{"compound": "tetragonal RuPt2Au", "space_group": "P4/mmm", "method": "DFT-r2SCAN", "intrinsic resistivity at 300 K [micro-ohm cm]": 15.7}
{"compound": "orthorhombic TaPt2", "space_group": "Immm", "method": "r2SCAN+SOC", "volume per atom [Å³ per atom]": 15.8, "experiment": "TaPt2 (Cmcm): volume 15.90 Å³/atom (diffraction)"}
{"compound": "orthorhombic Rb2PdAs2", "space_group": "Cmcm", "method": "DFT-HSE06", "remark": "doubtful: the k-points may have missed a band edge, or a crossing of bands", "calculated energy band gap [eV]": 1.68}
{"compound": "trigonal ZrNb2Si2C5", "space_group": "P3m1", "method": "SevenNet-0 (machine-learned potential)", "remark": "doubtful: the cell is unstable against strain in DFT", "stiffness matrix element C44 [GPa]": 27.20, "Hill-averaged Poisson ratio": 0.385, "longitudinal wave velocity of the polycrystalline aggregate [km/s]": 7.305, "transverse elastic wave velocity in the polycrystal [km/s]": 3.156, "θ_D from the mean sound velocity [K]": 450.7}
{"compound": "monoclinic Mg3PBr3", "space_group": "Pm", "system": "on the lattice of Mg3PCl3", "method": "DFT-HSE06", "calculated minimum direct energy gap [eV]": 2.929}
{"compound": "Ag2InSn3", "space_group": "Fmm2", "method": "DFT-r2SCAN", "ΔE_f [eV atom⁻¹]": 0.09}
{"compound": "ScSe", "space_group": "P-6m2", "method": "PET-OMAD-S (machine-learned potential)", "remark": "without LO-TO splitting", "top zone-centre optical mode [cm^-1]": 257}
{"compound": "orthorhombic Ti3GaB", "space_group": "Cmcm", "method": "DFT-HSE06", "density of states within about 0.4 eV of the Fermi energy [states/eV per atom]": 0.486, "Hill-averaged shear modulus G_H [GPa]": 98.28, "VRH-averaged elastic modulus E [GPa]": 238.8, "highest Γ-point phonon frequency of the simulation cell [cm^-1]": 641.4, "Hill-averaged Poisson ratio": 0.215, "longitudinal wave velocity of the polycrystalline aggregate [km/s]": 7.304}